DFT results

In2YN3 (space group C2/c) by DFT-PBEsol => atomic volume 13.2 Å³/atom
Ga2YN3 (space group P-3m1) by PET-MAD-S 1.6 (machine-learned potential) => lowest q = 0 optical phonon frequency ν_opt (minus sign if imaginary) -115.2 1/cm
GaInSSe, nanosheet, under an in-plane biaxial strain of -1% by GLLB-SC => computed energy gap 3.12 eV
SnPd2Au (space group Ama2) by SevenNet-l3i5 (machine-learned potential) => isotropic shear modulus μ (Hill approximation) 16.32 GPa, VRH-averaged elastic modulus E 46.91 GPa, Poisson's ratio (Hill) 0.437, polycrystalline longitudinal sound velocity 3.407 km/s, vt (polycrystal) 1.139 km/s, elastic-constant Debye temperature TD 148.8 K
ordered Ga0.5Al0.5Sb (space group P-4m2), +1% strain applied along the [110] axis by DFT-PBE (remark: without LO-TO splitting) => top zone-centre optical mode 313 1/cm
AlTlF4 (space group I4/mcm), +1.5% (110) biaxial strain by DFT-PBEsol => directionally averaged hole effective mass (harmonic mean) 1.281 mₑ, ΔE vs. the undeformed cell 2.266 meV/atom, average of the two in-plane principal stresses (tension taken as positive) 1.933 GPa
ordered Ga0.6Al0.4As (space group R3m) by DFT-r2SCAN => atomic volume 22.8 Å³/atom
AuSbPCl (space group P3m1) by PBEsol+D3(BJ) => density of states N(E) averaged over approximately EF ± 0.2 eV 0.365 states/eV per atom
VHf4C5 (space group R-3m), using the Ta4VC5 cell parameters by optB88-vdW => density of states N(E) averaged over approximately EF ± 0.2 eV 0.270 states/eV per atom
Pd5Pt3Si8 (space group Pm), shear strain of +3.6% between the [001] and [010] directions by DFT-PBEsol => density of states N(E) averaged over approximately EF ± 0.4 eV 0.258 states/eV per atom, ΔE vs. the undeformed cell 5.215 meV/atom, shear stress 3.158 GPa
YHf2Zr (space group P-6m2) by DFT-PBE => density of states N(E) averaged over approximately EF ± 0.2 eV 0.908 states/eV per atom, mean Fermi speed 2.692 10⁵ m/s
CoFe2Mn (space group P2/m), -1% (001) biaxial strain by DFT (LDA) => density of states N(E) averaged over approximately EF ± 0.2 eV 1.598 states/eV per atom, spin polarisation in the vicinity of the Fermi level 14.93 %, largest local spin magnetic moment μ_spin 2.126 μ_B
VCr2AlO6 (space group R3) by DFT-PBE (remark: not the ground state) => magnetic moment per atom 0.80 Bohr magnetons per atom
FeAuOS (space group R3m), +1.2% (0001) biaxial strain by rev-vdW-DF2 => magnetic moment per atom 0.50 Bohr magnetons per atom
NbTiGe2Si2 (space group F222) by DFT-r2SCAN => atomic volume 15.1 Å³/atom
Rb2NaAlF6 (space group Fm-3m), on the lattice of K2NaAlF6 by DFT-PBEsol => computed minimum vertical band gap 7.603 eV
Fe2PbOS2 (space group Pmmn), using the BaFe2OS2 cell parameters by DFT (LDA) => density of states N(E) averaged over approximately EF ± 0.4 eV 0.902 states/eV per atom, spin polarisation in the vicinity of the Fermi level -22.21 %, largest local spin magnetic moment μ_spin 2.918 μ_B
cubic ReO3, +1.5% (110) biaxial strain by DFT-PBEsol => lowest q = 0 optical phonon frequency ν_opt (minus sign if imaginary) 332.4 1/cm
VWSeTe3 (space group P3m1) by rev-vdW-DF2 => density of states N(E) averaged over approximately EF ± 0.2 eV 0.340 states/eV per atom, spin polarisation in the vicinity of the Fermi level -43.30 %, largest local spin magnetic moment μ_spin 0.798 μ_B
NbSiAs (space group P4/nmm) by AM05 (remark: without LO-TO splitting) => top zone-centre optical mode 435 1/cm
ordered Ga0.6Al0.4N (space group I-4m2) by DFT-PBEsol => computed energy gap 2.55 eV; vs observed: Ga0.6Al0.4N (alloy, wurtzite, P63mc): band gap 4.22 eV (film, 295 K, optical transmission)
Al5ZrC6 (space group C2/m), shear strain of +1.5% between the [010] and [001] directions by DFT-r2SCAN => density of states N(E) averaged over approximately EF ± 0.4 eV 0.501 states/eV per atom, ΔE vs. the undeformed cell 0.453 meV/atom, shear stress 0.925 GPa
GaSb3STe5 (space group R3m) by DFT (LDA) => density of states N(E) averaged over approximately EF ± 0.2 eV 0.159 states/eV per atom
CdCl2-type CoCl2 by r2SCAN+rVV10 => elastic constant C44 6.86 GPa, largest local spin magnetic moment μ_spin 2.602 μ_B, Poisson's ratio (Hill) 0.281; vs observed: ordered moment 3.1 μB (rhombohedral, for Co, neutron diffraction)
Ag6O2ClI (space group P4/mmm) by DFT-PBE => atomic volume 19.3 Å³/atom
EuTe (space group Fm-3m), -1% strain applied along the [111] axis by DFT-PBEsol (remark: doubtful) => density of states N(E) averaged over approximately EF ± 0.2 eV 0.732 states/eV per atom, spin polarisation in the vicinity of the Fermi level 83.22 %
BiS2 (space group C2/m) by r2SCAN+D3(BJ) => minimum distance from Bi to any other atom 2.616 Å
B2 AgMg (space group Pm-3m) by DFT-PBEsol => bulk modulus B 75 GPa; vs observed: bulk modulus 66 GPa
Sn2HfSiO8 (space group Cmm2), -2.25% strain applied along the [010] axis by DFT-PBEsol => distance from Si to its farthest first-shell neighbor 1.821 Å, mean transverse strain ε_trans 0.235 %
MoNbTaSi6 (space group P222_1), P2221 configuration, 100% heteroatomic pairs by LAK => density of states N(E) averaged over approximately EF ± 0.4 eV 0.288 states/eV per atom
B19 IrW, shear strain of +1.12% between the [001] and [010] directions by DFT-PBEsol => density of states N(E) averaged over approximately EF ± 0.2 eV 0.611 states/eV per atom, mean Fermi speed 5.815 10⁵ m/s, ΔE vs. the undeformed cell 1.000 meV/atom, shear stress 1.923 GPa
Al2PBr (space group R3m), using the Ga2PBr cell parameters by PBE+D3(BJ) => elastic constant C33 26.84 GPa, elastic constant C44 4.94 GPa, Poisson's ratio (Hill) 0.289